First-principles data

Calculations on Ca2Cu2Sn (space group Cmmm) with PET-OMat-S (machine-learned potential) (remark: doubtful: it relaxed to a cell whose proportions differ from the given one's by over 8%) yield a volume of 22.1 Å³/atom. Calculations on Sr4GeSe5 (space group I4) with DFT (LDA) yield a volume of 27.8 Å³/atom. Calculations on La3AgN3 (space group P4/mmm, #123) with BEEF-vdW yield a volume of 19.0 Å³/atom. Calculations on KLiTe (space group P4/nmm, #129) with PBEsol+D3(BJ) yield a volume of 27.1 Å³/atom. When KLiTe (P4/nmm) is measured, the volume is 30.12 Å³/atom (diffraction). Calculations on Heusler YCu2In (space group Fm-3m, #225) with DFT (r2SCAN) yield a volume of 17.9 Å³/atom. Measurements on YCu2In (Fm-3m) find a volume of 17.98 Å³/atom (diffraction). With DFT (r2SCAN), we obtain for ZrSi (space group F-43m) a volume of 28.3 Å³/atom. In the lab, ZrSi (Cmcm) shows a volume of 17.49 Å³/atom (diffraction). Calculations on ordered Hf0.5Ti0.5Zn (space group P4mm, #99) with r2SCAN+SOC yield a volume of 16.7 Å³/atom. With DFT (PBEsol), we obtain for Ga4NP2Sb (space group P3m1) (-2% uniaxial strain along [1-100]) a volume of 19.5 Å³/atom. With TM, we obtain for Ca4PbO5 (space group I4/m) a volume of 14.7 Å³/atom. With DFT (r2SCAN), we obtain for Ba2AuAs (space group Fm-3m) a volume of 31.7 Å³/atom. With DFT (LDA), we obtain for Mg5ZnS2Se2Te2 (space group P1, #1) a volume of 25.5 Å³/atom. With hybrid DFT (HSE06), we obtain for PdNiGe (space group P4/nmm, #129) (-1% uniaxial strain along [001]) a volume of 13.3 Å³/atom. Calculations on Sr2Ag (space group Pnnm, #58) with DFT (r2SCAN) yield a volume of 43.6 Å³/atom. With PET-OMat-S+D3(BJ) (machine-learned potential), we obtain for anti-Ruddlesden–Popper Ca4Bi2O a volume of 25.8 Å³/atom. With DFT (PBEsol), we obtain for ordered Zr0.5Ti0.5V5 (space group C2/m, #12) a volume of 14.0 Å³/atom. With PET-OMat-S (machine-learned potential), we obtain for LaLu2Cu (space group P4mm) a volume of 26.8 Å³/atom.